formula; symmetry; system; method; remark; result; observed
monoclinic PbSiF8; C2/m, monoclinic; -; HSE06+D3; -; volume 13.2 Å³ per atom; -
hexagonal W2CS2; P63/mmc, hexagonal; (0001) facet; r2SCAN; -; work function 5.13 eV; -
Sn in the Si(001) surface at a strain of +1.9% and Sb chemical potential Δμ = −0.48 eV; -; -; VASP (PBE); -; "surface energy (E_surf) 0.770 J m⁻²; clearing chemical potential -0.966 eV; average surface stress σs -0.0261 N/m; distance in μ from phase coexistence 0.42 eV"; -
4H-SiC with aluminum doping of 10^20.7 cm⁻³ for a growth temperature of 1200 °C and an anion share of 0.9; -; -; VASP (PBEsol); in holes, at the solubility limit; common logarithm of the doping limit per cubic centimetre 18.68; -
Nb3Os2CuSn3; Cc; -; HSE06; -; "B (HSE06) 166 GPa; elastic shear modulus μ at the HSE06 level 74 GPa; HSE06 Young's modulus 194 GPa"; -
hexagonal Sr3SbBO3; P63/mmc, hexagonal; -; r2SCAN+rVV10; -; calculated VBM–CBM gap 2.56 eV; -
orthorhombic LaWN3; Ima2, orthorhombic; interstitial H atom; the study of a defect (r2SCAN, against HSE06's band edges); -; "defect formation energy at mid-gap under the most favorable growth conditions 0.49 eV; ΔE_form(H_i, q = +1, EF = E_VBM) for a H2 gas reservoir -0.23 eV"; -
β-SrAl2O4; P6322, hexagonal; -; r2SCAN; -; calculated VBM–CBM gap 4.11 eV; SrAl2O4 (P21): band gap = 6.5 eV
monoclinic W4MoC5; C2, monoclinic; (010) facet; RPBE; -; DFT-RPBE adsorption energy E_ads of N -0.98 eV; -
tetragonal TbScH4; P4/mmm, tetragonal; -; r2SCAN; 4f moments left out; net spin moment 0.00 μB/atom; -
Al2O3: α-Al2O3 with 1 C and 2 Ga added, and 1 Al and 1 O removed, in charge state −1, structure 8789d1; -; -; r2SCAN; -; energy change from the start -2.22 eV; -
hexagonal ScIrSn; P-62m, hexagonal; -; r2SCAN; -; ΔEf -0.85 eV atom⁻¹; -